DFT results

With HSE06, we obtain for C14 ScFe2 [P63/mmc] a m_spin(Sc) of 0.80 Bohr magnetons and a m_spin(Fe) of 3.03 Bohr magnetons.
Calculations on In4(P2S6)3 [P21/c] with HSE06 yield a theoretical bandgap energy of 2.5 eV.
In the lab, Ta2C (P-3m1) shows a volume of 13.77 Å³/atom (293 K, diffraction). Calculations on α-tantalum hemicarbide with r²SCAN+D4 yield a cell volume per atom of 14 Å³/atom.
With B3LYP, we obtain for empressite (AgTe) (remark: it relaxed far from the starting structure) a ΔEf of -0.1 eV atom⁻¹.
Calculations on defect chalcopyrite cadmium indium telluride with r²SCAN, corrected for spin-orbit coupling yield a ΔEf of -0.5 eV atom⁻¹.
Experiment gives Ni2Si (Pnma) a formation enthalpy of -139 kJ/mol. With revPBE, we obtain for δ-dinickel silicide a ΔEf of -0.5 eV atom⁻¹.
As measured, BiNbO4 (Pnna) has a static permittivity of 42.7 (ceramic, microwave, with 0.8 wt% V2O5 sintering aid, sintered 960 C). With revPBE, we obtain for orthorhombic bismuth niobate a static relative permittivity of 45.
When Sn3N4 (Fd-3m) is measured, a = 9.014 Å (powder X-ray diffraction). Calculations on spinel tin nitride [Fd-3m] with vdW-DF-cx yield a unit-cell parameter a of 9.056 angstrom.
With PBE, we obtain for monoclinic AuTeI [P21/c] a ΔEf of -0.1 eV atom⁻¹.
In experiments on CsCl (Pm-3m), the formation enthalpy is -443.04 kJ/mol (298 K). Calculations on α-cesium chloride with r²SCAN yield a ΔEf of -2.2 eV atom⁻¹.
In the lab, TaFe2 (P63/mmc) shows a formation enthalpy of -57.8 kJ/mol, or -0.2 eV/atom. With HSE06, we obtain for C14 TaFe2 a ΔEf of 0.0 eV atom⁻¹.
Experimentally, RbCaF3 (Pm-3m) has a = 4.452 Å. With HSE06+D3, we obtain for cubic rubidium calcium fluoride a unit-cell parameter a of 4.426 angstrom.
Calculations on Cr3Ir [Pm-3n] with revPBE yield a ΔEf of -0.1 eV atom⁻¹.
With OFR2, we obtain for molybdenum a net magnetic moment μ of 0.0 μB per atom.
When TiRh (P4/mmm) is measured, a = 2.951, c = 3.354 Å (diffraction). With LAK, we obtain for TiRh [P4/mmm] a unit-cell parameter a of 2.988 angstrom and a lattice constant c of 3.429 angstrom.
As measured, RbCuZrS3 (Cmcm) has a band gap of 1.44 eV (diffuse reflectance). With BEEF-vdW, we obtain for RbCuZrS3 [Cmcm] a theoretical minimum direct band gap of 0.73 eV.
In experiments on Pb3O4 (P42/mbc), the formation enthalpy is -718.6 kJ/mol, or -1.064 eV/atom (298 K, Kubaschewski thermochemical tables). Calculations on tetragonal red lead [P42/mbc] with rev-vdW-DF2 yield a ΔEf of -1.1 eV atom⁻¹.
As measured, ZnTe (F-43m) has a longitudinal speed of sound of 3.8 km/s (298 K) and a Debye temperature of 222 K. With LDA, we obtain for zinc telluride a longitudinal sound velocity of 3.90 km/s, a shear sound velocity of 2.10 km/s and a θD of 231 K.
With PBE, we obtain for hexagonal LiBa4Ta3O12 [P63mc] (remark: of the electrons alone, at long wavelengths) a n of 2.15 and a birefringence of 0.0702.
With vdW-DF-cx, we obtain for ureyite (NaCrSi2O6) a ΔEf of -2.5 eV atom⁻¹.
With HSE06 with spin-orbit coupling, we obtain for tetragonal La10OSe14 [I41/acd] (geometry from r2SCAN plus rVV10 nonlocal correlation) a theoretical minimum direct band gap of 2.19 eV.
Experimentally, Zn2SiO4 (R-3) has a = 13.94, c = 9.3 Å (willemite, 298 K). With MS2, we obtain for Zn2SiO4 [R-3] a unit-cell parameter a of 13.943 angstrom and a lattice constant c of 9.276 angstrom.
When Eu3Fe5O12 (Ia-3d) is measured, the C44 is 76.2 GPa (garnet). Calculations on Eu3Fe5O12 [Ia-3d] with HSE06+D3 yield a second-order elastic constant C33 of 279 GPa, a second-order elastic constant C44 of 76.2 GPa and a second-order elastic constant C66 of 76.2 GPa.
When CrCl2 (Pnnm) is measured, the ordered moment is 3.68 μB (for Cr, 4.2 K). Calculations on orthorhombic chromium(II) chloride [Pnnm] with PBE yield a m_spin(Cr) of 3.31 Bohr magnetons.